Simulation summary

The (100) face of ordered Ge0.25Si0.75 (Pmmn) (11.7 Å film, hydrogen-capped) was studied in DFT (r2SCAN), where its EA equals 3.51 eV.

The (001) face of Mo2Nb3W (Imma) (6.8 Å film) was studied in DFT (r2SCAN), where its surface formation energy equals 2.94 J/m^2.

A neutral Se self-interstitial (Se_i) in Cr2GaSe4 (Fd-3m) (28-atom cell) was studied in hybrid DFT (HSE06), where its DOS within ~0.4 eV of EF equals 0.230 states/eV per atom, its DOS spin polarization near EF equals 38.18 %, its cell spin magnetic moment equals 25.86 Bohr magnetons and its maximum atom-resolved spin moment equals 3.402 Bohr magnetons.

Within DFT (r2SCAN), the (0001) face of Se4Ta3 (P63/m) (8.5 Å film) is found to have a mean NN distance of 2.552 Å, a slab thickness d between the centres of the outermost atoms of 7.406 Å and a shortest interatomic distance of 2.430 Å.

A neutral Tl vacancy in K2TlInO4 (P2/m) (32-atom cell, from the pure elements) was studied in r²SCAN+D3(BJ)-ATM, where its E_f equals 6.73 eV.

Within PBEsol+DMFT, a neutral Li self-interstitial (Li_i) in CuLi2NiO4 (P2/m) (32-atom cell) is found to have a largest paramagnetic-state d-shell local moment at long times of 0.353 Bohr magnetons and a largest equal-time local magnetic moment of any d shell of 1.239 Bohr magnetons.

Fe7Zr6 (R-3m) was studied in EAM (force field), where its elastic constant C44 equals 66.38 GPa, its νH equals 0.301, its vL (polycrystal) equals 5.981 km s⁻¹, its polycrystalline transverse sound velocity equals 3.192 km s⁻¹ and its Debye temperature ΘD from the average sound velocity equals 430.1 K.

Within DFT (PBEsol), a neutral Hf vacancy (site 7 of 7) in Hf7TaC6N2 (Cm) (48-atom cell, from the pure elements) is found to have an E_f of 7.61 eV.

ordered SnGeSe0.5S2.5 (P21) was studied in DFT (LDA) (remark: doubtful: it includes the strain energy of another functional's geometry), where its enthalpy of mixing ΔH_mix from the P21/c end members SnGeSe3 and SnGeS3 equals 6.932 meV per atom.

Within OFR2, the (100) face of CaGa5PdPt (Imm2) (9.8 Å film) is found to have a DOS within ~0.2 eV of EF of 0.419 states/eV per atom.

A Ta dopant on a Ti site (Ta_Ti) in Al7Ti (P2/m) (1 in 4) was studied in DFT (r2SCAN), where its energy of substitution equals 0.40 eV.

Within DFT (LDA), the (100) face of FH4K5 (Immm) (3.9 Å film) (remark: doubtful: it includes the strain energy of another functional's geometry) is found to have a surface formation energy of 0.34 J/m^2.

Within DFT (r2SCAN), Ru2Si2U (I4/mmm) (remark: not the ground state; doubtful) is found to have a cell volume per atom of 16.6 Å³ per atom. Experimentally, it has a volume of 16.37 Å³/atom (diffraction).

The (0001) face of Sn2V (P6422) (9.7 Å film) was studied in HSEsol, where its magnetization M equals 0.80 Bohr magnetons per atom.

Within DFT (LDA), the (100) surface of Sr3AsSb (Pmmn) (4.7 Å film) is found to have an ionization energy of 2.43 eV.

C3OZr4 (Cmmm) was studied in SevenNet-0 (machine-learned potential), where its isotropic shear modulus μ (Hill approximation) equals 119.4 GPa, its Young's modulus (Voigt–Reuss–Hill average) equals 307.2 GPa, its νH equals 0.286, its vL (polycrystal) equals 7.729 km s⁻¹, its polycrystalline transverse sound velocity equals 4.232 km s⁻¹ and its Debye temperature ΘD from the average sound velocity equals 597.8 K.

The (10-11) face of Pd4W (R-3m) (7.1 Å film) was studied in WC, where its DOS within ~0.2 eV of EF equals 1.399 states/eV per atom.

Within PBEsol+D3(BJ), a neutral Cl vacancy in CsClF2 (Pnnm) (32-atom cell, from the pure elements) (remark: doubtful: it includes the strain energy of another functional's geometry) is found to have an E_f of 2.55 eV.

O1-NiO2 (P-3m1) was studied in HSE06+D3(BJ), where its computed largest gap near EF equals 2.433 eV and its computed HOMO-LUMO gap equals 2.433 eV.

La3Cu4Al2In2 (Fmm2) was studied in PET-OMat-S (machine-learned potential), where its isotropic shear modulus μ (Hill approximation) equals 24.22 GPa, its Young's modulus (Voigt–Reuss–Hill average) equals 64.98 GPa, its highest Gamma-point phonon wavenumber of the calculated cell equals 330.5 1/cm, its enthalpy of mixing ΔH_mix from the I-43m end members La3Cu4Al4 and La3Cu4In4 equals 3.360 meV per atom, its νH equals 0.342 and its vL (polycrystal) equals 3.925 km s⁻¹.

A Se dopant on a S site (Se_S) (site 2 of 6) in Cd5MgS6 (P3m1) (1 in 18) was studied in DFT (PBEsol), where its energy of substitution equals 0.20 eV.

The (010) face of HgMg2S3 (Fdd2) (18.2 Å film) was studied in PBEsol+D3 (remark: doubtful: it includes the strain energy of another functional's geometry), where its surface formation energy equals 0.61 J/m^2.

Within r²SCAN+D3(BJ), an atomically thin sheet of PtSe6V2 (C2/m) (1 layer) is found to have a DOS within ~0.2 eV of EF of 0.276 states/eV per atom, a DOS spin polarization near EF of 50.22 % and a maximum atom-resolved spin moment of 1.356 Bohr magnetons.

Within r²SCAN+rVV10, the (110) face of CrTiV2 (P4/mmm) (6.2 Å film) is found to have a surface formation energy of 2.70 J/m^2.